DFT results

crystal; symmetry; case; theory; remark; result; expt.
Mo1 N4 Na2 Si1; I-4, No. 82; +4.5% (001) biaxial strain, out-of-plane dimension fixed; HSE06; -; calculated band gap 3.38 eV; -
β-MoB2; R-3m, No. 166; -; HSE06; doubtful: it includes the strain energy of another functional's geometry; formation energy -0.46 eV/atom; MoB2 (hexagonal, P6/mmm): formation enthalpy -96.2 kJ/mol (298 K)
antifluorite Li2S; Fm-3m; -; PBEsol+D3(BJ); -; "shear modulus (Hill average) 35.64 GPa; Young's modulus (Hill average) 85.48 GPa; elastic constant C11 91.15 GPa; elastic constant C12 25.45 GPa; elastic constant C44 37.64 GPa"; -
Al6 Ir1 Ni3 Pt2; Amm2, No. 38; -; LDA; -; calculated band gap 0.00 eV; -
Ba4 Cu1 Li3 Pd4 Zn4; R3m, No. 160; -; AM05; -; calculated band gap 0.00 eV; -
B2 C1 Rh2 Y1; I4/mmm, No. 139; under an applied pressure of 5 GPa; PBEsol; -; volume 11.8 Å³/atom; -
Co1 Mn6 Ni4 Pt1; Amm2, No. 38; -; PBEsol; -; "density 9.272 g/cm³; mean distance to the nearest neighbour 2.490 Å; lattice constant a 2.914 Å; lattice constant b 5.739 Å; lattice constant c 17.53 Å; mean distance from the Mn site to its 12 nearest neighbours 2.627 Å"; -
Co2 Fe5 Pt1; R3m, No. 160; same cell size and shape as Fe5Co2Ni; HSE06; -; calculated band gap 0.00 eV; -
Al1 In1 O3; R3c, No. 161; (0001) biaxial strain, ε = -1.5%; G0W0+BSE; -; refractive index at 589 nm with excitons 1.949; -
CoPd2Zn; P4mm; +0.75% biaxial strain in the (001) plane; PBEsol; -; "density of states within about 0.2 eV of the Fermi level 0.806 states/eV per atom; mean Fermi velocity 3.037 10⁵ m/s; spin polarisation near the Fermi level -53.79 %; largest spin moment on one atom 1.595 μB; magnetocrystalline anisotropy (positive for an easy axis) 0.108 meV/atom; magnetocrystalline anisotropy per volume (positive for an easy axis) 1.317 MJ/m³"; -
As1 Ge1 P1 Sn1 Zn1; P1, No. 1; -; r²SCAN; -; longest distance from Sn to its first shell of neighbours 2.684 Å; -
Ca1 Cu1 Ru1 Si2; I-4m2, No. 119; (001) biaxial strain, ε = -1.5%; HSE06; -; density of states within about 0.2 eV of the Fermi level 0.445 states/eV per atom; -
post-perovskite Fe2O3; Cmcm; -2.4% biaxial strain in the (001) plane; r²SCAN; doubtful; energy relative to the unstrained cell 12.10 meV/atom; -
Ni5 Ti1; C2/m, No. 12; -; PET-OMat-S (machine-learned potential); without LO-TO splitting; highest zone-center phonon 274 cm-1; -
Co4 Cu5 Ni1; P3m1, No. 156; -; HISS; -; "density of states within about 0.2 eV of the Fermi level 0.261 states/eV per atom; spin polarisation near the Fermi level -14.87 %; largest spin moment on one atom 2.121 μB"; -
Au1 In1 Mg2 S4; Pmm2, No. 25; -; PET-OMAD-S (machine-learned potential); -; volume 23.2 Å³/atom; -
CaBePH; P3m1; -; PBEsol; -; volume 13.1 Å³/atom; -
Bi3 Sb1; Im-3m, No. 229; -; r²SCAN; -; "density 9.366 g/cm³; mean distance to the nearest neighbour 3.214 Å; lattice constant a 6.427 Å; mean distance from the Bi site to its 2 nearest neighbours 3.214 Å"; -
zinc-blende HgS; -; -1.2% axial strain in the [111] direction; HSE06; -; "calculated smallest direct gap 0.403 eV; energy relative to the unstrained cell 1.270 meV/atom; uniaxial stress, positive in tension -0.926 GPa"; HgS (F-43m): optical gap 0.54 eV (film, absorption edge from transmission and reflection)
OCl2; I41/amd; at 2 GPa; rev-vdW-DF2; -; hole mass (harmonic mean over directions) 1.499 m_e; -
ordered AlSe0.5S0.5; P2/m, No. 10; -; AM05; -; electron effective mass 1.11 m_e; -
Ne; Im-3m, No. 229; -; TASK; doubtful; hole mass (harmonic mean over directions) 7.054 m_e; -
Ag1 Sn1; Cmmm, No. 65; -; PBEsol; -; formation energy 0.08 eV/atom; -
Hf1 Ta1; Pm-3m, No. 221; (001) biaxial strain, ε = -2.25%; LDA; doubtful; energy relative to the unstrained cell 6.078 meV/atom; -